We ran RPBE on FeMg₃O₈Si₂ (Pmc2₁, No. 26) ((001)-plane biaxial strain: +2%) and found that its computed band gap is 0.44 eV.

We ran PBEsol on CGeSiSn (P3m1, No. 156) (P = 16 GPa) and found that its volume per atom is 15.9 Å³ per atom.

Experiment gives unstrained TaN (P-62m) a volume of 11.34 Å³/atom (diffraction). When epsilon-tantalum nitride (P-62m, No. 189) ((10-10)-plane biaxial strain: -1.5%) is calculated with PBE, the volume per atom is 11.3 Å³ per atom.

We ran vdW-DF2 on Pd₂Si₂Y (I4/mmm, No. 139) and found that its density of states within about 0.2 eV of the Fermi energy is 0.458 states/eV per atom.

We ran PBE+D3(BJ) on Cd₂SSe (R3m, No. 160) ((0001)-plane biaxial strain: +2%) and found that its strain energy is 5.607 meV per atom and its mean in-plane stress σ_∥ (positive = tensile) is 1.678 GPa.

We ran PET-OMAD-S (machine-learned potential) on SiV (Cmmm, No. 65) (cell parameters taken from TiSi) (remark: without LO-TO splitting) and found that its maximum zone-center phonon frequency (no LO-TO splitting) is 314 cm^-1.

In experiments on ZnSe (F-43m), the band gap is 2.7 eV (p-type). We ran GW (G₀W₀@PBEsol) on zinc-blende ZnSe ((001)-plane biaxial strain: -0.5%) and found that its computed band gap is 2.07 eV.

Measurements on RuSn2 (I4/mcm) at ambient pressure find a = 6.389, c = 5.693 Å (diffraction). We ran r²SCAN on RuSn2 (I4/mcm) (at 10 GPa) and found that its lattice constant a is 6.256 Å, its length of lattice vector c is 5.646 Å, its density is 10.18 g/cc, its mean NN distance is 2.737 Å, its shortest center-to-vertex distance in the Ru coordination polyhedron is 2.737 Å and its first-shell Ru bond distance (max.) is 2.823 Å.

When MgSnO3 (phase not stated) is measured, the optical gap is 3.38 eV (film, direct allowed, spray-deposited from 1:1 Mg:Sn solution, annealed at 500 C, Tauc plot). When ilmenite-type MgSnO3 (R-3) is calculated with GW (G₀W₀@PBEsol), the computed band gap is 4.58 eV.

When GeHf₂O₈Zr (R3m, No. 160) is calculated with MACE-MPA-0 (machine-learned potential), the volume per atom is 10.6 Å³ per atom.

When unstrained ZnS (8-layer polytype, P63mc) is measured, the volume is 19.71 Å³/atom (diffraction). When 8H-ZnS (P63mc) (-3% biaxial strain in the (0001) plane) is calculated with MACE-MPA-0 (machine-learned potential), the volume per atom is 19.4 Å³ per atom.

When Cr₃Mo₄N₈Ti (P3m1, No. 156) (P = 6 GPa) is calculated with MACE-MPA-0 (machine-learned potential), the volume per atom is 9.3 Å³ per atom.

When half-Heusler GePtTi (ε_biax = +1.6% in the (001) plane, all other strains zero) is calculated with GW (G₀W₀@PBEsol), the computed min. direct gap is 2.068 eV.

When HfHg₂ (Fd-3m, No. 227) is calculated with r²SCAN, the computed band gap is 0.00 eV.

When AsFH₄ (P6₃mc, No. 186) is calculated with HSE06@PBE, the computed band gap is 5.96 eV.

We ran PET-MAD-S 1.6 (machine-learned potential) on Al₂Mg₃N₄ (C2/c, No. 15) (+1.5% uniaxial deformation along [001]) and found that its volume per atom is 10.9 Å³ per atom.